PBEsol run on monoclinic Ba2LaTaO6 (C2/m) finished: calculated smallest direct gap = 3.732 eV
PBEsol run on InGa2BN4 (P3m1) finished: calculated smallest direct gap = 0.850 eV
LAK run on WSeS, sheet, +0.75% uniaxial strain along a shortest lattice vector finished: calculated smallest direct gap = 1.807 eV
PBEsol run on orthorhombic HfGeO4 (Cmmm) finished: calculated smallest direct gap = 1.584 eV
GLLB-SC run on orthorhombic W2TeO9 (Cmmm) finished: calculated smallest direct gap = 2.797 eV
LDA run on chalcopyrite BeSiN2 (I-42d) finished: calculated smallest direct gap = 3.459 eV
r2SCAN run on SiO2 (I41/amd), -2.4% uniaxial strain along [100], other dimensions held finished: calculated smallest direct gap = 7.693 eV; vs lab value: unstrained SiO2 (P42/mnm): optical gap 8.75 eV (single crystal, 290 K, optical absorption threshold)
LDA run on wurtzite GaN, +1.5% isotropic strain within the (0001) plane finished: calculated smallest direct gap = 1.791 eV; vs lab value: unstrained GaN (2H, P63mc): band gap 3.39 eV (direct)
GLLB-SC run on K2PtSeS (Pmmm) finished: calculated smallest direct gap = 2.683 eV
PBE0@PBE run on orthorhombic Ca2BiNbO6 (Pmm2) finished: calculated smallest direct gap = 3.847 eV
HSE06 run on trigonal CaGaSiH (P3m1) finished: calculated smallest direct gap = 1.874 eV
HSE06@PBE run on Sb2Se3, sheet finished: calculated smallest direct gap = 1.298 eV
PBEsol run on tetragonal Pb2SnTiO6 (I4mm) finished: calculated smallest direct gap = 2.609 eV
vdW-DF-cx run on TlGaSSe (P3m1) (remark: doubtful: the gap is so narrow that the bands may be crossed or inverted) finished: calculated smallest direct gap = 0.085 eV
mBJ run on monoclinic In4AlPAs4 (Cm), -3% biaxial strain parallel to (010), zero out-of-plane strain finished: calculated smallest direct gap = 1.372 eV
SCAN run on GeH2 (P212121) finished: calculated smallest direct gap = 1.577 eV
optB88-vdW run on rhombohedral AlB4N5 (R3m) finished: calculated smallest direct gap = 4.366 eV
HSE06@PBE run on BaPbO2 (P4/mmm) finished: calculated smallest direct gap = 1.407 eV
HSE06@PBE run on orthorhombic K2S3 (Cmc21), +1.5% isotropic strain within the (001) plane finished: calculated smallest direct gap = 2.392 eV
r2SCAN run on monoclinic HfTiBr8 (P2), with the lattice vectors of HfTiCl8 finished: calculated smallest direct gap = 1.934 eV
HSE06@PBE run on trigonal Al2GaP2As (P3m1), +2% [11-20] uniaxial strain, lateral dimensions fixed finished: calculated smallest direct gap = 2.126 eV
HSE06 run on tetragonal HfSiO4 (I-4m2) finished: calculated smallest direct gap = 5.628 eV
HSE06@PBE run on rutile GeO2, starting from orthorhombic Pnnm finished: calculated smallest direct gap = 2.955 eV; vs lab value: band gap 4.68 eV (rutile)
HSE06@PBE run on orthorhombic SrHfO3 (Cmcm), +0.5% [100] uniaxial strain finished: calculated smallest direct gap = 5.749 eV; vs lab value: SrHfO3 (Pnma): band gap 6.1 eV (film, spectroscopic ellipsometry)